With PET-MAD-S 1.6 (machine-learned potential), we obtain for rhombohedral C$_2$SiSn (R3m, rhombohedral) an atomic volume of 13.2 Å3/atom.

Calculations on a sheet of H4MgCdO4 (C2/m) (2 layers) with PBE+D3(BJ) yield a calculated energy band gap of 2.46 eV.

With PBEsol, we obtain for an In$_{\mathrm{Sc}}$ center in monoclinic Cl$_6$Na$_3$Sc (P2$_1$/c, monoclinic) (on 1 of 4 sublattice sites) a calculated largest energy gap near the Fermi level of 3.770 eV and a calculated HOMO-LUMO gap of 3.770 eV.

With revPBE, we obtain for monoclinic In$_3$O$_6$Y (Pm, monoclinic) (remark: doubtful: it includes the strain energy of another functional's geometry) a ΔE$_f$ of -1.81 eV/atom.

With LDA, we obtain for cubic Mo (Im-3m, cubic) a bulk modulus K of 302 GPa. When it is measured, the bulk modulus is 273 GPa (bcc, powder, 300 K, synchrotron XRD in diamond anvil cell).

With MEAM (force field), we obtain for a (11-20)-oriented rhombohedral C$_3$Si surface (R3m, rhombohedral) (5.6 Å thick film) a specific surface energy of 2.82 J/m².

With PBEsol, we obtain for HfNbZrTiO8 (Pm) an atomic volume of 10.9 Å3/atom.

Calculations on monoclinic MoW$_3$ (P2$_1$/m, monoclinic) with PET-OMAD-S (machine-learned potential) yield a ΔE$_f$ of 0.00 eV/atom.